- AlAs (aluminium arsenide) in Cmcm: GFN1-xTB (tight binding) (remark: doubtful) volume 17 Å³ per atom; vs lab value: AlAs (F-43m): volume 22.67 Å³/atom (diffraction)
- diamond cubic elemental tin: PET-OMAD-S (machine-learned potential) volume 35 Å³ per atom; vs lab value: volume 34.19 Å³/atom (diffraction)
- Cd3SSe2 in P3m1: SevenNet-0 (machine-learned potential) formation energy -0.6 eV per atom
- KFeTe2 in C2/c, +3% biaxial strain in the (010) plane: mBJ magnetic moment 0.0 μB per atom
- ordered Sr0.5Ca0.5TiO3 in P4/mmm: DFT (PBEsol) calculated band gap 1.9 eV
- Y2O2Te (yttrium oxytelluride) in I4/mmm, +1% biaxial strain in the (001) plane: GW (G0W0@PBE) calculated band gap 2.1 eV
- thortveitite-type Cd2As2O7 in C2/m, +1.5% biaxial strain in the (001) plane, other dimensions held: DFT (LDA) calculated band gap 1.6 eV
- ordered PbS0.75Se0.25 in R-3m, -2% biaxial strain in the (0001) plane: optB88-vdW volume 28 Å³ per atom